{"formula": "MnPr2BaS5", "sg": "#140", "xc": "HSE06", "remark": "4f levels left out", "theoretical Eg [eV]": 2.1}
{"formula": "CrSb3", "sg": "#204", "xc": "r2SCAN+rVV10", "volume [Å3/atom]": 27}
{"formula": "Al4Sc2O9", "sg": "#165", "xc": "r2SCAN", "volume [Å3/atom]": 10}
{"formula": "TaBaS3", "sg": "#194", "xc": "r2SCAN", "density ρ [g/cm³]": 5.82, "E_coh [eV/atom]": 5.53, "total density of states (TDOS) at EF [per eV per atom]": 0.23, "experimental value": "density = 5.8 g/cm³ (hexagonal, BaVS3 type)"}
{"formula": "double perovskite RuLa2NaO6", "xc": "r2SCAN", "density ρ [g/cm³]": 6.20, "energy relative to the most stable decomposition products [meV atom⁻¹]": -39, "E_coh [eV/atom]": 5.87}
{"formula": "KBe2F5", "sg": "P31m", "xc": "HSE06", "theoretical Eg [eV]": 9.1}
{"formula": "CaRbF3", "sg": "#140", "xc": "r2SCAN+rVV10", "density ρ [g/cm³]": 3.53, "energy relative to the most stable decomposition products [meV atom⁻¹]": -10, "E_coh [eV/atom]": 4.89, "experimental value": "CaRbF3 (cubic perovskite, Pm-3m): density = 3.429 g/cm³ (298 K, X-ray density)"}
{"formula": "geikielite (TiMgO3)", "sg": "#148", "xc": "r2SCAN", "theoretical min. direct gap [eV]": 4.08, "experimental value": "band gap = 3.7 eV (298 K)"}
{"formula": "TiRuP", "sg": "P-62m", "xc": "PBE", "total magnetic moment per atom [μ_B/atom]": 0.0}
{"formula": "CsBe2BO3F2", "sg": "#155", "xc": "r2SCAN", "volume [Å3/atom]": 14, "experimental value": "volume = 13.58 Å³/atom (293 K, diffraction)"}
{"formula": "CuPbCs2F6", "sg": "#139", "xc": "r2SCAN", "total magnetic moment per atom [μ_B/atom]": 0.0}
{"formula": "ReW2TaB4", "sg": "#25", "xc": "r2SCAN", "density ρ [g/cm³]": 15.47, "energy relative to the most stable decomposition products [meV atom⁻¹]": 90, "E_coh [eV/atom]": 7.45, "total density of states (TDOS) at EF [per eV per atom]": 0.42}
{"formula": "P2S2F3", "sg": "#8", "xc": "r2SCAN+D4", "total magnetic moment per atom [μ_B/atom]": 0.0}
{"formula": "Rh16Pa6Si7", "sg": "#225", "xc": "r2SCAN", "density ρ [g/cm³]": 11.59, "energy relative to the most stable decomposition products [meV atom⁻¹]": 28, "E_coh [eV/atom]": 6.43, "total density of states (TDOS) at EF [per eV per atom]": 0.66}
{"formula": "Rh2BaB2", "sg": "#139", "xc": "PBE", "bulk modulus B0 [GPa]": 91}
{"formula": "RuMn2", "sg": "#62", "xc": "r2SCAN", "formation energy [eV/atom]": -0.1}
{"formula": "MoMnSCl3", "sg": "#6", "xc": "r2SCAN+U", "volume [Å3/atom]": 23}
{"formula": "MnCN2", "sg": "R-3m", "xc": "HSE06", "formation energy [eV/atom]": -0.3}
{"formula": "KAuC2N2", "sg": "#148", "xc": "r2SCAN", "density ρ [g/cm³]": 3.58, "energy relative to the most stable decomposition products [meV atom⁻¹]": 114, "E_coh [eV/atom]": 4.98, "experimental value": "density = 3.45 g/cm³ (298 K)"}
{"formula": "Mn5O8", "sg": "#166", "xc": "r2SCAN+U", "density ρ [g/cm³]": 4.32, "energy relative to the most stable decomposition products [meV atom⁻¹]": 99, "experimental value": "Mn5O8 (monoclinic, C2/m): density = 4.85 g/cm³ (293 K)"}
{"formula": "Au2Pa", "sg": "#191", "xc": "r2SCAN", "bulk modulus B0 [GPa]": 138}
{"formula": "AuLi3O3", "sg": "#136", "xc": "r2SCAN+rVV10", "theoretical min. direct gap [eV]": 2.56}
{"formula": "SrLi4N2", "sg": "#166", "xc": "HSE06", "theoretical min. direct gap [eV]": 2.81}
{"formula": "BiTlNa2", "sg": "#225", "xc": "PBE", "volume [Å3/atom]": 29}